Computed values

Within RPBE, the (001) surface of Ru5ZnSi4 in P4/mmm is found to have a RPBE-calculated nitrogen adsorption energy ΔE_N* of -0.23 eV. Within DFT (r2SCAN), the (211) surface of Cr4Re in I4/m is found to have an E_surf of 3.06 J m⁻². Y4HgS2 in Cmcm was studied in DFT (PBEsol), where its magnetic moment per atom equals 0.00 μB per atom. rhombohedral SrNi₂As₂O₈ in R-3 was studied in HSE06, on the structure from r²SCAN+U, of the electrons alone, at long wavelengths, where its double refraction equals 0.051 and its refractive index equals 1.841. orthorhombic CoHo₃Si₂ in Pnma was studied in DFT (r2SCAN), where its formation enthalpy equals -0.70 eV/atom. Within DFT (r2SCAN), orthorhombic Rh₆Ru₂Y₂Ge₁₂N in Cmm2 (spin-paired calculation) is found to have a formation enthalpy of -0.50 eV/atom. Within DFT (r2SCAN), Sr3Ni4Ge4 in Immm is found to have a DFT-r2SCAN adsorption energy of atomic oxygen of -1.35 eV. Within RPBE, the (110) cubic SnGe surface in F-43m is found to have an E_surf of 0.58 J m⁻². perovskite VCdO₃ in Pnma was studied in r²SCAN+U, where its magnetic moment per atom equals 0.00 μB per atom. MgCu2-type Ni₂Sc was studied in DFT (r2SCAN), where its mean atomic volume equals 13.4 Å³/atom. As measured, it has a volume of 13.72 Å³/atom (diffraction). monoclinic SnNa₂Se₃ in Cc was studied in r²SCAN+rVV10, where its density equals 3.71 g/cm³, its energy above the convex hull of competing phases equals 51 meV atom⁻¹ and its cohesive energy per atom equals 3.20 eV/atom. In the lab, SnNa2Se3 (monoclinic) shows a density of 3.92 g/cm³ (experimental density). Within DFT (r2SCAN), trigonal InBiTeO₆ in P321 is found to have a shear modulus G of 50 GPa and an elastic modulus (E) of 133 GPa. orthorhombic Al₅Co₆Mn in Cmmm was studied in r²SCAN, from the Fermi surface, where its average plasma frequency equals 2.92 eV. triclinic N₈O₁₆IrAs₇F₄₈ in P-1 was studied in r²SCAN+rVV10, where its density equals 3.43 g/cm³, its energy above the convex hull of competing phases equals 0 meV atom⁻¹ and its cohesive energy per atom equals 3.59 eV/atom. orthorhombic silicon monoselenide (SiSe) in Cmc2₁ was studied in G₀W₀@r²SCAN (with r²SCAN's spin-orbit coupling added), where its theoretical smallest direct gap from G0W0 with spin-orbit coupling equals 1.45 eV and its theoretical offset of the smallest direct gap above the band gap in G0W0 with SOC equals 0.09 eV. rhombohedral Mo₂Ta₃ in R-3m was studied in DFT (r2SCAN), where its formation enthalpy equals -0.18 eV/atom. Within r²SCAN+rVV10, Si3Te2S in P-3m1 is found to have a formation enthalpy of 0.23 eV/atom. Within DFT (r2SCAN), the (001) tetragonal Ga₂Y₄O surface in I4/mmm is found to have an E_surf of 0.92 J m⁻². Within r²SCAN+rVV10, the (100) monoclinic Bi₂SrO₄ surface in C2/m is found to have a CBM depth below vacuum (semi-local functional) of 1.76 eV and an ionization potential (semilocal DFT) of 4.81 eV. the (001) tetragonal HfGeSe surface in P4/nmm (slab: large) was studied in RPBE, where its RPBE-calculated oxygen adsorption energy ΔE_O* equals 0.94 eV, its energy of adsorption of OH (GGA-RPBE) equals -0.03 eV and its DFT-RPBE adsorption energy of atomic oxygen minus that of OH equals 0.97 eV. tetragonal lithium metaborate (LiBO₂) in I-42d (element: Li) was studied in DFT (r2SCAN) (remark: may include the filling of a band), where its lithium binding energy (weakest-bound atom) equals 5.29 eV and its potential vs. Li metal for removing the least tightly bound Li atom equals 5.29 V. Ta4Nb3V in P4/mmm was studied in DFT (r2SCAN), where its maximum on-site magnetic moment equals 1.54 Bohr magnetons, its magnetisation μ0M equals 0.00 T, its magnitude of the spin polarization at the Fermi level equals 0.00 % and its energy gain of the FM state over the most stable alternative spin configuration equals -98 meV per magnetic atom. Within r²SCAN+rVV10, WTe4Cl6 in C2/c is found to have a formation enthalpy of -0.71 eV/atom. HfTa2C3 in Immm was studied in r²SCAN+rVV10 (remark: 100% if the elements aren't told apart), where its fraction of the Wulff shape covered by the predominant {hkl} family equals 67 %.